B2 PdAl (Pm-3m, cubic)
functional: HSE06 hybrid DFT
average DOS within approximately ±0.4 eV of the Fermi level: 0.235 states/eV per atom

HfZrTi₂Nb₂N₆ (Amm2, orthorhombic)
functional: AM05
average DOS within approximately ±0.4 eV of the Fermi level: 0.420 states/eV per atom

Sc₆Zn₂AlIn₃ (I4mm, tetragonal)
functional: DFT-LDA
average DOS within approximately ±0.4 eV of the Fermi level: 0.693 states/eV per atom

Pd₉InSb₂ (P-3m1, trigonal), lattice parameters set to Ni₉InSb₂ values
functional: SOGGA11
average DOS within approximately ±0.4 eV of the Fermi level: 0.287 states/eV per atom

CoRhIn₂O₈ (P-1, triclinic)
functional: DFT (PBEsol)
average DOS within approximately ±0.4 eV of the Fermi level: 0.612 states/eV per atom
spin polarization near the Fermi level: -18.96 %
max. atomic spin moment ms: 0.890 Bohr magnetons

Nb₂Mo (P4/mmm, tetragonal)
functional: r²SCAN+SOC
average DOS within approximately ±0.4 eV of the Fermi level: 0.936 states/eV per atom

V₃Mo₃Al₂C₄ (P3m1, trigonal)
functional: r2SCAN meta-GGA
average DOS within approximately ±0.4 eV of the Fermi level: 0.623 states/eV per atom

PdNiP (P-62m)
functional: HSEsol
average DOS within approximately ±0.4 eV of the Fermi level: 0.323 states/eV per atom

LiCaRuGa3 (R3m)
functional: SOGGA
average DOS within approximately ±0.4 eV of the Fermi level: 0.506 states/eV per atom
mixing energy relative to Ca₂RuGa₃ and Li₂RuGa₃ in the R-3m structure: -1.466 meV atom⁻¹

ordered W₀.₈Mo₀.₂ (P-1, triclinic)
functional: BEEF-vdW
average DOS within approximately ±0.4 eV of the Fermi level: 0.520 states/eV per atom

Co₆Zn₃Si₂Ge (Cmmm, orthorhombic), (001) in-plane biaxial strain of +2%, no out-of-plane cell relaxation
functional: r2SCAN meta-GGA
average DOS within approximately ±0.4 eV of the Fermi level: 0.563 states/eV per atom
energy relative to the unstrained structure: 11.66 meV atom⁻¹
mean in-plane normal stress in the tension-positive convention: 8.228 GPa

Sc₂PdLi (Immm, orthorhombic)
functional: HSE06 hybrid DFT
average DOS within approximately ±0.4 eV of the Fermi level: 0.620 states/eV per atom

TaMoN₂ (P-6, hexagonal)
functional: r2SCAN meta-GGA
average DOS within approximately ±0.4 eV of the Fermi level: 0.438 states/eV per atom

ZnAg₃Zr₄Bi₄ (I4mm, tetragonal)
functional: DFT (PBEsol)
average DOS within approximately ±0.4 eV of the Fermi level: 0.762 states/eV per atom

Ba₂Sc₂AsP (Imma, orthorhombic)
functional: DFT (PBEsol)
average DOS within approximately ±0.4 eV of the Fermi level: 1.060 states/eV per atom

Ir₂CdGa (Cmmm, orthorhombic)
functional: r²SCAN+SOC
average DOS within approximately ±0.4 eV of the Fermi level: 0.423 states/eV per atom

NiAl (nickel monoaluminide) (Pmmn, orthorhombic)
functional: r2SCAN meta-GGA
average DOS within approximately ±0.4 eV of the Fermi level: 0.433 states/eV per atom
G_Hill: 74.32 GPa
VRH Young's modulus: 194.7 GPa
total energy with respect to the CsCl structure type: 74.35 meV atom⁻¹
VRH Poisson's ratio: 0.310
aggregate compressional wave velocity VP: 6.705 km s⁻¹
experiment: NiAl (Pm-3m): shear modulus = 71.5 GPa (polycrystal, 295 K); NiAl (CsCl type (B2), Pm-3m): Poisson's ratio = 0.31; NiAl (Pm-3m): Young's modulus = 183.1 GPa (ultrasonic pulse-echo)

LaInSi2 (P-3m1)
functional: r2SCAN meta-GGA
average DOS within approximately ±0.4 eV of the Fermi level: 0.315 states/eV per atom

B₃P₂Bi (P3m1, trigonal)
functional: HSE06 hybrid DFT
average DOS within approximately ±0.4 eV of the Fermi level: 0.051 states/eV per atom

CaMgInZn₃ (I4/mmm, tetragonal)
functional: r2SCAN meta-GGA
remark: doubtful
average DOS within approximately ±0.4 eV of the Fermi level: 0.284 states/eV per atom

D019 Ni₃Sn
functional: DFT-LDA
average DOS within approximately ±0.4 eV of the Fermi level: 0.780 states/eV per atom

V3Pd6Zn2Cd (Cmmm)
functional: DFT (PBEsol)
average DOS within approximately ±0.4 eV of the Fermi level: 0.686 states/eV per atom
G_Hill: 79.13 GPa
VRH Young's modulus: 207.4 GPa
highest zone-center phonon frequency of the computed cell: 277.1 cm-1
mixing energy relative to VPd₂Zn and VPd₂Cd in the P4/mmm structure: 13.66 meV atom⁻¹
VRH Poisson's ratio: 0.310

TiNb₂ (I4/mmm, tetragonal)
functional: r2SCAN meta-GGA
average DOS within approximately ±0.4 eV of the Fermi level: 1.536 states/eV per atom

rutile-type iridium oxide
functional: DFT (PBEsol)
average DOS within approximately ±0.4 eV of the Fermi level: 0.462 states/eV per atom
direction-averaged Drude plasma frequency: 3.954 eV
intraband plasma frequency ωp (E ∥ ab): 4.264 eV
Drude plasma energy ħω_p along the c axis: 3.243 eV
⟨ρλ⟩ (orientational average): 11.82 10⁻¹⁶ Ω m²
basal-plane ρλ: 10.58 10⁻¹⁶ Ω m²